First-principles data

tetragonal HfZr2NbO8 (space group P-4m2) | PET-OMat-S (machine-learned potential) | K0: 166 GPa
Sc2InN3 (space group P-3m1), +2% biaxial strain in the (10-10) plane, other dimensions held | HSEsol | theoretical energy band gap: 1.72 eV
tetragonal TiTaO4 (space group I-4m2) | HSE06 hybrid DFT | theoretical energy band gap: 0.00 eV
BaYMn2O5 (space group P4/mmm), +1.2% uniaxial strain along [001] | PET-OMat-S (machine-learned potential) (remark: not the ground state) | strain-induced change in total energy: 0.900 meV atom⁻¹ | σ (uniaxial, tension positive): 1.655 GPa
SnBi2Te4, two-dimensional crystal, using the GeBi2Te4 cell parameters | MS2 | electron affinity (EA): 4.05 eV
tetragonal V4Zn5 (space group I4/mmm), biaxially strained by -1.6% in the (001) plane | WC | density of states within about 0.2 eV of the Fermi energy: 0.715 states/eV per atom
WSeTe, sheet, +1.5% uniaxial strain along a shortest lattice vector | DFT-LDA (remark: doubtful) | VBM depth below vacuum: 5.57 eV
trigonal GaAlSb2 (space group P3m1) | DFT (PBE) | mean atomic volume: 30.0 Å³ per atom
purple plague (AuAl2) (space group Fm-3m) | MACE-MPA-0 (machine-learned potential) | mean atomic volume: 18.5 Å³ per atom [measured: volume 18.00 Å³/atom (diffraction)]
tetragonal Ba3FeVO7 (space group I4mm) | r2SCAN meta-GGA | magnetic moment per atom: 0.00 μB per atom
cubic STO (space group Pm-3m) | DFT (PBEsol) | crystal density: 5.182 g cm⁻³ | mean nearest-neighbor separation: 2.105 Å | lattice parameter a: 3.888 Å | mean Ti-site bond distance (CN = 6): 1.944 Å [measured: density 5.12 g/cm³ (tausonite, cubic perovskite), a = 3.91 Å (single crystal, 298 K, (110)-oriented substrate, X-ray diffraction)]
trigonal MnZnSe2 (space group P3m1), biaxially strained by -0.8% in the (11-20) plane | BLYP | largest atomic spin magnetic moment: 4.294 μB | strain-induced change in total energy: 0.921 meV atom⁻¹ | mean in-plane normal stress in the tension-positive convention: -0.632 GPa
tetragonal SnSiO4 (space group I4_1md), +1% [001] uniaxial strain, lateral dimensions fixed | DFT (PBE) | CBM effective mass: 0.25 m_e
trigonal Ti3Mo3Al2C4 (space group P3m1) | PET-OMat-S (machine-learned potential) (remark: without LO-TO splitting) | maximum zone-center phonon frequency (no LO-TO splitting): 653 cm^-1
trigonal Zn2HgSTe2 (space group P3m1) | Stillinger-Weber (force field) (remark: without LO-TO splitting) | maximum zone-center phonon frequency (no LO-TO splitting): 402 cm^-1
CrNbN2 (space group P4/mmm), +1.6% uniaxial strain along [001] | PW91 | magnetic moment per atom: 0.60 μB per atom
HfGeO4 (space group Cmmm) | DFT (PBE) | directional harmonic mean hole mass ⟨1/mh*⟩⁻¹: 1.752 m_e | G_VRH: 101.8 GPa | Young's modulus (Voigt–Reuss–Hill average): 260.4 GPa | Poisson's ratio (Voigt–Reuss–Hill average): 0.278 | longitudinal wave velocity of the polycrystalline aggregate: 6.598 km/s
monoclinic Mg10TlIn (space group C2), biaxially strained by -2.4% in the (001) plane | DFT (PBE) | density of states within about 0.4 eV of the Fermi energy: 0.398 states/eV per atom | mean in-plane normal stress in the tension-positive convention: -1.441 GPa
trigonal TiMoN2 (space group P3m1) | LDA (VWN) | density of states within about 0.2 eV of the Fermi energy: 0.441 states/eV per atom | Fermi-surface average of vF: 2.410 10⁵ m/s
monoclinic InGa2N3 (space group Cm), -2% uniaxial strain parallel to [010] | DFT (PBEsol) | lattice parameter a: 14.50 Å | cell length b: 3.216 Å | lattice constant c: 6.605 Å | crystal density: 6.558 g cm⁻³ | mean nearest-neighbor separation: 1.973 Å | minimum first-shell distance around In: 2.113 Å
rhombohedral BeZnSe2 (space group R3m) | DFT (PBE) | mean atomic volume: 20.4 Å³ per atom
monoclinic lanthanum lutetium oxide (space group P2_1/m), biaxially strained by +2% in the (001) plane, cell otherwise fixed | DFT (PBEsol) (remark: doubtful) | directional harmonic mean hole mass ⟨1/mh*⟩⁻¹: 2.696 m_e | strain-induced change in total energy: 8.211 meV atom⁻¹
cubic Ca2OsH6 (space group Fm-3m), biaxially strained by +2% in the (110) plane | DFT (PBE) (remark: without LO-TO splitting) | maximum zone-center phonon frequency (no LO-TO splitting): 1919 cm^-1
orthorhombic W4Mo3 (space group Fmm2), biaxially strained by -1.5% in the (001) plane | DFT (PBEsol) | mean atomic volume: 15.3 Å³ per atom